Computed values

Crystal & Symmetry & System & Method & Remark & Result & experimental value \\
\hline
monoclinic ZrO$_2$ & P2$_1$/c & (001)-oriented surface, 7.8 Å film & LDA & doubtful: it includes the strain energy of another functional's geometry & surface energy γ 2.0 J/m2 & ZrO2 (monoclinic, P21/c): mean surface energy = 3.4 J/m² (surface enthalpy, anhydrous surface, averaged over facets, calorimetry on nanoparticles) \\
MgAgAs-type YAuPb & - & (110)-oriented surface, 7.1 Å film & r2SCAN & - & D(E) averaged from about 0.2 eV below to about 0.2 eV above E$_F$ 0.854 states/eV per atom & - \\
CaPt$_3$O$_4$ & Pm-3n & neutral O vacancy (V$_{\mathrm{O}}$), 32-atom cell, from the pure elements & MACE-MPA-0 (machine-learned potential) & - & E$_{form}$ 2.6 eV & - \\
Pd5PtGe3 & Amm2 & (010) surface, 5.8 Å film & PBE & - & theoretical band gap 0.0 eV & - \\
ordered In0.2Al0.2Ga0.6Sb & Pm, #6 & - & LDA & - & V/N 29 Å³ per atom & - \\
GeS & R3m & (11-20) surface, 3.8 Å film & PBE & - & CBM depth below vacuum 3.8 eV & GeS (Pnma): electron affinity = 4.11 eV (photoemission ionisation energy minus band gap) \\
perovskite BaZrS$_3$ & Pnma & (100)-oriented surface, 14.2 Å film & vdW-DF-cx & - & theoretical band gap 1.2 eV & bulk BaZrS3 (perovskite, Pnma): band gap = 1.73 eV (direct, UV-Vis and photoluminescence) \\
ordered Ca$_{0.5}$Ba$_{0.5}$S & R-3m & - & HSE06@PBE & - & theoretical band gap 3.0 eV & - \\